Computed values

Task: estimate the PBE+rVV10L result for tetragonal CsTlIBr (No. 123).
Answer: hole effective mass m_h* harmonically averaged over directions 0.597 mₑ

Q: What does DFT-PBE give for orthorhombic Ta₂Mo₃Co₃ (No. 38) (at 2.5 GPa)?
A: The D(E) averaged from about 0.2 eV below to about 0.2 eV above E_F is 1.254 states/eV per atom.

Task: estimate the DFT-PBE result for hexagonal TaNbCN (No. 174).
Answer: D(E) averaged from about 0.4 eV below to about 0.4 eV above E_F 0.369 states/eV per atom

Q: What does rev-vdW-DF2 give for SnPbSSe (Pm) (-1.5% uniaxial strain along [010])?
A: The volume is 26.8 A^3/atom.

Task: estimate the MACE-MPA-0 (machine-learned potential) result for monoclinic BaSc₂ZrS₄ (No. 12).
Answer: bulk modulus B 59 GPa

Q: What does LAK give for orthorhombic ordered Zr₀.₂₅Ti₀.₇₅Si₂ (No. 21) (+1.5% (001) biaxial strain)?
A: The D(E) averaged from about 0.4 eV below to about 0.4 eV above E_F is 0.332 states/eV per atom.

Q: What does SevenNet-l3i5 (machine-learned potential) give for trigonal SrMn₂As₂ (No. 164) (-1.6% (0001) biaxial strain)?
A: The volume is 20.6 A^3/atom.

Task: estimate the r2SCAN+rVV10 result for AgCrTe2 (R3m).
Answer: volume 25.8 A^3/atom

Task: estimate the MACE-MPA-0 (machine-learned potential) result for orthorhombic ordered Mn₂Ga₀.₅Al₀.₅B₂ (No. 65) ((010) biaxial strain, ε_∥ = +2%, ε_⊥ = 0).
Answer: ΔE vs. the undeformed cell 10.80 meV per atom and average in-plane normal stress (+ tensile, − compressive) 8.895 GPa

Task: estimate the DFT-PBE result for TiCoNiSi6 (P3m1) (+2% uniaxial strain along [11-20]).
Answer: a 3.683 Å, length of lattice vector c 10.83 Å, theoretical density 4.298 g/cm3, average nearest-neighbor distance ⟨d_NN⟩ 2.335 Å, distance from titanium to the closest atom in its first coordination shell 2.611 Å and longest Ti–neighbour distance in the first coordination sphere 2.842 Å

Q: What does PET-OMat-S (machine-learned potential) give for orthorhombic Zr₂RuPtNi₂Si₄ (No. 21)?
A: The E_f is -0.81 eV atom⁻¹.

Q: What does r2SCAN+rVV10 give for rhombohedral ordered Cd₀.₄Zn₀.₆S₀.₆Se₀.₄ (No. 160) ((0001) biaxial strain, ε_∥ = +1.6%, ε_⊥ = 0)?
A: The calculated energy band gap is 1.66 eV.

Task: estimate the PET-OMat-S (machine-learned potential) result for orthorhombic ZrNb₃Si₄ (No. 25) (remark: without LO-TO splitting).
Answer: highest optical phonon frequency at Γ 387 cm⁻¹

Q: What does DFT-PBE give for a sheet of HfS2?
A: The electron band mass is 0.44 mₑ.

Task: estimate the GFN1-xTB (tight binding) result for orthorhombic ordered AlSb₀.₂₅As₀.₇₅ (No. 38) (remark: without LO-TO splitting).
Answer: highest optical phonon frequency at Γ 367 cm⁻¹

When unstrained Ba2YNbO6 (Fm-3m) is measured, the volume is 14.99 Å³/atom (diffraction).
Q: What does DFT (r2SCAN) give for double perovskite Ba₂YNbO₆ (-0.75% (001) biaxial strain)?
A: The volume is 15.0 A^3/atom.

Q: What does DFT (r2SCAN) give for trigonal Hg₃Cd₃SeTe₅ (No. 156)?
A: The volume is 34.4 A^3/atom.

Q: What does GFN1-xTB (tight binding) give for a two-dimensional (2D) nanosheet of GaP?
A: The lowest ω_opt(Γ) (< 0 if imaginary) is -63.98 cm⁻¹.

Task: estimate the MACE-MPA-0 (machine-learned potential) result for cubic ordered InSb₀.₇₅P₀.₂₅ (No. 215).
Answer: volume 33.5 A^3/atom

Q: What does GW (G₀W₀@PBEsol) give for BrF3 (Cmc21) (+3% uniaxial strain along [001])?
A: The calculated energy band gap is 5.45 eV.

Task: estimate the PET-OMat-S (machine-learned potential) result for rhombohedral ordered Hf₀.₈Zr₀.₂N (No. 166).
Answer: volume 11.8 A^3/atom

Task: estimate the optB88-vdW result for trigonal TaSSe (No. 156) (at the lattice parameters of HfSSe).
Answer: lowest ω_opt(Γ) (< 0 if imaginary) 92.79 cm⁻¹

Task: estimate the r2SCAN+rVV10 result for monoclinic Si₄CSn₃ (No. 6) (remark: doubtful: the k-mesh, or the interpolation on it, may be too coarse).
Answer: D(E) averaged from about 0.2 eV below to about 0.2 eV above E_F 0.185 states/eV per atom

Task: estimate the DFT-PBE result for Ag2CuClBr2 (P3m1).
Answer: E_f -0.32 eV atom⁻¹